r2SCANh predicts that cubic KO3Ta has a calculated least direct gap of 4.07 eV. Measurements on it find a smallest direct gap of 4.35 eV (single crystal, spectroscopic ellipsometry). DD-RSH-CAM with spin-orbit coupling predicts that scheelite F4LiY (on the r2SCAN structure) has a calculated least direct gap of 14.20 eV. Experimentally, it has a band gap of 10.0 eV (scheelite). r2SCAN0 gives BeTe (beryllium telluride) (space group F-43m, cubic) a calculated least direct gap of 5.38 eV. Experimentally, BeTe (F-43m) has a smallest direct gap of 4.1 eV (298 K). r2SCAN0 predicts that defect stannite HgIn2Te4 has a calculated least direct gap of 2.08 eV. Measurements on it find a band gap of 0.9 eV (defect stannite, single crystal, 300 K, direct, E perpendicular to c, electroreflectance). r2SCAN0 gives InF3 (indium fluoride) (space group R-3c, rhombohedral) (on the r2SCAN structure) a calculated least direct gap of 7.76 eV. In experiments on InF3 (R-3c), the band gap is 8.2 eV. HSEsol predicts that cubic BN has a calculated least direct gap of 10.65 eV. Experimentally, BN (hexagonal (h-BN), P63/mmc) has a smallest direct gap of 6.4 eV (film, 300 K, photocurrent spectroscopy). QSGW with the vertex gives KGaSnSe4 (potassium gallium tin selenide) (space group I222, orthorhombic) (on the r2SCAN+rVV10 structure) a calculated least direct gap of 3.50 eV. Measurements on KGaSnSe4 (γ, cubic, Pa-3) find a band gap of 2.1 eV. HISS predicts that KCu3S2 (potassium copper sulfide) (space group C2/m, monoclinic) (on the r2SCAN structure) has a calculated least direct gap of 2.10 eV. Experimentally, it has a band gap of 1.46 eV (powder, UV-vis absorption). DD-r2SCANH with spin-orbit coupling predicts that Sr4V2O4(Se2O5)(SeO3)4 (space group Fdd2) (on the r2SCAN structure) has a calculated least direct gap of 5.48 eV. Experimentally, Sr4V2O4(Se2O5)(SeO3)4 (Fdd2) has a band gap of 2.66 eV (powder, UV-vis diffuse reflectance). HSE06, corrected for spin-orbit coupling gives BiClTe (space group P63mc, hexagonal) a calculated least direct gap of 1.14 eV. Experimentally, it has a band gap of 0.7 eV (polar hexagonal layered, optical spectroscopy). an optimally tuned hybrid with spin-orbit coupling gives Cu3N (copper nitride) (space group Pm-3m, cubic) (on the r2SCAN structure) a calculated least direct gap of 1.62 eV. When Cu3N (Pm-3m) is measured, the smallest direct gap is 2.15 eV (film, direct, activated reactive evaporation). GLLB-SC predicts that Tl2Hg3S4 (thallium mercury sulfide) (space group C2/c, monoclinic) (on the r2SCAN+rVV10 structure) has a calculated least direct gap of 2.87 eV. LC-ωPBE predicts that tetragonal MoO4Sr (on the r2SCAN structure) has a calculated least direct gap of 10.84 eV. r2SCANh gives alpha-MnO4S a calculated least direct gap of 5.40 eV. r2SCANh predicts that CaV2O6 (calcium vanadium oxide) (space group C2/m, monoclinic) has a calculated least direct gap of 4.23 eV. PBE0 predicts that vacancy-ordered double perovskite Br6Cs2Te (space group Fm-3m, cubic) (on the r2SCAN+rVV10 structure) has a calculated least direct gap of 3.45 eV. an optimally tuned hybrid with spin-orbit coupling predicts that Rb2CuVS4 (rubidium copper vanadium sulfide) (space group Fddd, orthorhombic) (on the r2SCAN+rVV10 structure) has a calculated least direct gap of 3.15 eV. PBE0 gives P2Pd3S8 (space group P-3m1, trigonal) (on the r2SCAN+rVV10 structure) a calculated least direct gap of 3.51 eV. PBE0 gives H2O7Ti3 (space group C2/m, monoclinic) (on the r2SCAN+rVV10 structure) a calculated least direct gap of 5.60 eV. Experiment gives H2O7Ti3 (layered trititanate, C2/m) a band gap of 3.65 eV (nanostructure, UV-vis diffuse reflectance). B3LYP predicts that Ag2KS3Sb (space group P-1, triclinic) has a calculated least direct gap of 3.12 eV. revPBE+D3 predicts that BrSSb (space group Pnma, orthorhombic) has a calculated least direct gap of 1.87 eV. Experimentally, it has a band gap of 2.22 eV (SbSI type). GGA-PBEsol predicts that Ge3O11Pb5 (space group P3, trigonal) has a calculated least direct gap of 2.50 eV. In experiments on Ge3O11Pb5 (P3), the band gap is 3.2 eV (single crystal, approximate). r2SCANh predicts that YbCl2 (ytterbium chloride) (space group Pbca, orthorhombic) has a calculated least direct gap of 2.51 eV. HSE gives α-Dy2S3 (remark: 4f levels left out) a calculated least direct gap of 1.51 eV. Experimentally, it has a band gap of 1.77 eV (orthorhombic). OFR2 gives I6TeTl2 (space group P21/c, monoclinic) a calculated least direct gap of 1.67 eV. In experiments on it, the optical gap is 1.47 eV (optical). B3LYP predicts that Tl2Hg3Te4 (thallium mercury telluride) (space group C2/c, monoclinic) (remark: it relaxed far from the starting structure) has a calculated least direct gap of 2.51 eV. When it is measured, the optical gap is 0.9 eV (at an unstated temperature). r²SCAN gives rock-salt BrRb (space group Fm-3m, cubic) a calculated least direct gap of 4.86 eV. Experimentally, it has a band gap of 7.4 eV (rocksalt). QSGW predicts that vacancy-ordered double perovskite Br6Rb2Sn (on the r2SCAN+rVV10 structure) has a calculated least direct gap of 4.29 eV. SCAN gives scheelite-type CaMoO4 (space group I41/a) a calculated least direct gap of 3.78 eV. In experiments on CaMoO4 (I41/a), the band gap is 4.76 eV (single crystal, optical absorption edge). r2SCANh gives witherite (BaCO3) (space group Pnma, orthorhombic) a calculated least direct gap of 5.95 eV. HSE gives Cs2CdSn3Se8 (cesium cadmium tin selenide) (space group P212121, orthorhombic) (on the r2SCAN+rVV10 structure) a calculated least direct gap of 2.02 eV. As measured, it has a band gap of 2.16 eV (orthorhombic). HSEsol predicts that Bi6Cu3IS10 (space group Pnma, orthorhombic) has a calculated least direct gap of 1.37 eV.